compound & symmetry & system & experiment & method & remark & result \\
\hline
YOs2Si2 & I4/mmm & - & - & HSE06 & - & electronic density of states near the Fermi level (within about 0.4 eV) 0.398 states/eV per atom \\
CaMgS2 & Cmcm & - & - & DD-RSH-CAM & - & calculated energy gap 4.61 eV \\
TiV2Ru & F-43m & at 9 GPa & - & mBEEF & - & electronic density of states near the Fermi level (within about 0.2 eV) 1.080 states/eV per atom; avg. Fermi velocity vF 4.024 10⁵ m/s \\
BaPd & P63/mmc & - & - & HSE03 & without LO-TO splitting & highest-frequency Γ mode without LO–TO splitting 142 cm^-1 \\
hexagonal Mg3BN3 & - & - & a = 3.545, c = 16.035 Å (diffraction), density = 2.4 g/cm³ (hexagonal, Mg3BN3(I), low-pressure phase, calculated from lattice parameters) & HSE06 & - & lattice parameter a 3.530 Å; c-axis lattice parameter 16.03 Å; density 2.414 g cm⁻³; mean distance to the closest neighbouring atom 1.737 Å; smallest first-neighbour distance of magnesium 2.036 Å; maximum first-shell bond length around magnesium 2.135 Å \\
Sr2Ge & Fm-3m & - & - & GLLB-SC & - & hole effective mass mh* harmonically averaged over directions 0.694 mₑ \\
CaMo2O5 & P21/m & +3% biaxial strain in the (100) plane, other dimensions held & - & PET-MAD-S 1.6 (machine-learned potential) & - & E_strain 20.37 meV/atom; average in-plane stress (tensile positive) 7.616 GPa \\
Ir3RhP4S4 & R3 & - & - & r2SCAN & - & ΔHf -0.88 eV atom⁻¹ \\
Ti4GaO2S & P-6m2 & - & - & TM & - & average volume per atom 12.4 Å³ per atom \\
Al3Au4Sn & Im-3m & - & - & PBEsol & - & ΔHf -0.13 eV atom⁻¹ \\
YSi2NbO8 & I-4m2 & - & - & PET-OMat-S (machine-learned potential) & - & arithmetic mean of the Voigt and Reuss shear moduli 87.54 GPa; E_Hill 228.0 GPa; C11 351.6 GPa; C12 55.51 GPa; C13 127.9 GPa; C33 438.7 GPa \\
NbPO5 & P4/nmm & with the lattice vectors of NbAsO5 & - & RS-DDH & - & calculated energy gap 5.52 eV \\
ordered HgSe0.5Te0.5 & P3m1 & - & - & HISS+SOC & doubtful: the k-mesh, or the interpolation on it, may be too coarse & calculated energy gap 0.32 eV \\
Ag2HgGeSe4 & I-4 & - & - & MACE-MPA-0 (machine-learned potential) & - & C44 15.64 GPa; Poisson's ratio from the Hill-averaged bulk and shear moduli 0.376; isotropic aggregate VP 3.050 km/s; polycrystalline shear wave velocity 1.359 km/s; Debye temperature from elastic constants 150.9 K \\
Ti4ZnSiC2 & P-6m2 & - & - & r2SCAN & - & average volume per atom 13.3 Å³ per atom \\
HfV2O4 & Imma & - & - & PBEsol & - & CBM effective mass 0.53 mₑ \\